Benchmark for C10H6N2O4 (P-1)

Volume. Measurements give 10.78 Å³/atom (diffraction). Calculations give 10.04 Å³/atom with r2SCAN+D4, 9.75 Å³/atom with r2SCAN+rVV10, 9.146 Å³/atom with LDA, 9.948 Å³/atom with rVV10, 9.95 Å³/atom with r2SCAN+D3(BJ), 10.29 Å³/atom with optPBE-vdW, 9.752 Å³/atom with PET-OMat-S+D3(BJ) (machine-learned potential) and 10.45 Å³/atom with HSE06+D3(BJ).